{"compound": "Cs5TlSc2(BO3)4", "space_group": "P-3m1", "method": "r2SCAN", "formation enthalpy [eV per atom]": -2.48}
{"compound": "(100) TiOS surface", "space_group": "I4/m", "method": "r2SCAN+rVV10", "surface energy γ [J m⁻²]": 0.48}
{"compound": "Zn11Pb", "space_group": "I41/amd", "system": "(110) surface", "method": "r2SCAN", "surface energy γ [J m⁻²]": 0.76}
{"compound": "Sr16Cu8O23", "space_group": "P-1", "method": "r2SCAN+U", "largest local moment [μB]": 0.54, "magnetization [T]": 0.00, "E(lowest non-FM order) − E(FM) [meV per magnetic atom]": -132}
{"compound": "MgAs4", "space_group": "P41212", "observed": "volume 22.91 Å³/atom (diffraction)", "method": "HSEsol", "volume per atom [Å^3/atom]": 22.7}
{"compound": "MnGa2GeN4", "space_group": "Pmn21", "method": "HSE06", "magnetization M [μB per atom]": 0.00}
{"compound": "(211) ErHf3Ru4 surface", "space_group": "Im-3m", "method": "r2SCAN", "surface energy γ [J m⁻²]": 2.56}
{"compound": "Hf2N", "space_group": "Pnnm", "system": "no spin", "method": "r2SCAN", "formation enthalpy [eV per atom]": -1.35}
{"compound": "Mg3P8", "space_group": "C2", "method": "r2SCAN", "theoretical density [g/cm3]": 2.25, "energy above the convex hull of competing phases [meV per atom]": 42, "cohesive energy per atom [eV per atom]": 3.37}
{"compound": "Na3CaFe2(PO4)3", "space_group": "C2/m", "method": "HSE06, on the structure from r2SCAN+U, of the electrons alone, at long wavelengths", "Δn": 0.030, "refraction index": 1.656}
{"compound": "Ag2SiTe3", "space_group": "Cmc21", "system": "temperature: 600, bands: hse06, carriers: holes, doping: 19", "method": "strained cells' stresses (r2SCAN+rVV10)", "P-wave modulus (AMSET input) [GPa]": 67}
{"compound": "Rb2CdGeTe4", "space_group": "I-42m", "system": "temperature: 300", "method": "Boltzmann equation in r2SCAN+rVV10", "isotropically averaged lattice contribution to the thermal conductivity at room temperature (vdW-corrected r2SCAN) [W m⁻¹ K⁻¹]": 0.92, "lowest principal lattice thermal conductivity at room temperature from the phonon Boltzmann equation with r2SCAN force constants [W m⁻¹ K⁻¹]": 0.70, "κ_L anisotropy (max/min) at room temperature from the r²SCAN phonon BTE": 1.94, "mean relative phonon linewidth at room temperature (BTE, r2SCAN) [%]": 2.73, "coherence fraction κ_C/(κ_P + κ_C) at room temperature from r2SCAN BTE calculations [%]": 7.85}
{"compound": "Lu2Y2C3", "space_group": "I213", "system": "temperature: 600, bands: hse06, carriers: holes, doping: 19", "method": "perturbation theory (r2SCAN)", "optical dielectric constant (AMSET input)": 13.7}
{"compound": "DyMg", "space_group": "Pm-3m", "method": "r2SCAN", "incompressibility [GPa]": 42}
{"compound": "TlPbF3", "space_group": "Pnma", "system": "(101) surface", "method": "r2SCAN+rVV10", "surface energy γ [J m⁻²]": 0.16}
{"compound": "In(SeO3)Br", "space_group": "Pnma", "method": "r2SCAN", "incompressibility [GPa]": 38}
{"compound": "Sr2Pd2Al", "space_group": "Immm", "method": "r2SCAN", "average interband ε_2 from 800 to 2500 nm": 36.7, "average C_abs/V of a small sphere in water (λ = 700–1350 nm) [μm² per μm³]": 6.0, "average C_abs/V of a small sphere in water (λ = 400–700 nm) [μm² per μm³]": 34.8}
{"compound": "BaZrTe3", "space_group": "Pnma", "system": "temperature: 600, bands: hse06, carriers: electrons, doping: 19", "method": "phonons at Γ and the response to a field (r2SCAN+rVV10)", "low-frequency dielectric constant used as input to AMSET": 90.9, "ħω_po [meV]": 18}
{"compound": "NaCuO2 (sodium cuprate(III))", "space_group": "Amm2", "system": "(100) surface", "method": "r2SCAN+U", "surface energy γ [J m⁻²]": 0.90}
{"compound": "NiBe3", "space_group": "Immm", "system": "spin-orbit: if heavy", "method": "r2SCAN", "logarithmic average phonon frequency ω_log [meV]": 28.6, "λ_ep⟨(ħω)²⟩ in r²SCAN, including any correction for spin–orbit coupling [meV²]": 561}
{"compound": "Ni5O8", "space_group": "R-3m", "method": "r2SCAN+U", "remark": "without scattering by spins", "κ_L along a at room temperature (BTE, r2SCAN+U) [W m⁻¹ K⁻¹]": 38.62, "κ_lat,b (300 K, BTE, r²SCAN+U) [W m⁻¹ K⁻¹]": 38.62, "c-axis lattice thermal conductivity at room temperature from the Boltzmann transport equation with r2SCAN+U [W m⁻¹ K⁻¹]": 12.83, "largest principal value of the r2SCAN+U BTE lattice thermal conductivity tensor at room temperature [W m⁻¹ K⁻¹]": 38.62, "r2SCAN+U BTE mean phonon thermal conductivity at room temperature neglecting phonon-isotope scattering [W m⁻¹ K⁻¹]": 31.13}
{"compound": "La2Si3O9", "space_group": "P63/m", "method": "r2SCAN0", "total (electronic + ionic) dielectric constant": 8.5}
{"compound": "BaZnO2 (barium zinc oxide)", "space_group": "P3121", "method": "r2SCAN", "theoretical density [g/cm3]": 5.80, "energy above the convex hull of competing phases [meV per atom]": -11, "cohesive energy per atom [eV per atom]": 4.56}
{"compound": "ZrTeSe2", "space_group": "P21/m", "method": "HSE06", "calculated E_g (direct) [eV]": 0.18, "calculated E_gap with SO coupling [eV]": 0.06}
{"compound": "chalcopyrite lithium indium ditelluride", "space_group": "I-42d", "observed": "band gap 1.5 eV (tetragonal, direct)", "method": "GLLB-SC", "calculated E_g (GLLB-SC) [eV]": 2.61}
{"compound": "Lu2ZnGaGeAsO2", "space_group": "R3m", "method": "r2SCAN", "volume per atom [Å^3/atom]": 16.9}
{"compound": "TiNF (titanium nitride fluoride)", "space_group": "Pmn21", "system": "spin-restricted", "method": "r2SCAN", "theoretical density [g/cm3]": 3.93, "cohesive energy per atom [eV per atom]": 5.87}
{"compound": "Be5SiAs2Se4", "space_group": "P-4m2", "method": "TASK", "calculated band gap E_g [eV]": 2.29}
{"compound": "ordered Ta0.75Nb0.25", "space_group": "Pm-3n", "method": "r2SCAN", "formation enthalpy [eV per atom]": 0.07}
{"compound": "(101) Li2Ag4Te3 surface", "space_group": "P21/c", "method": "r2SCAN+D4", "surface energy γ [J m⁻²]": 0.20}
{"compound": "Rb5Ge2H4", "space_group": "P-1", "method": "r2SCAN", "volume per atom [Å^3/atom]": 41.7}
{"compound": "Sc3CS2", "space_group": "C2/m", "system": "(10-1) surface", "method": "r2SCAN", "E_vac − E_F [eV]": 2.88}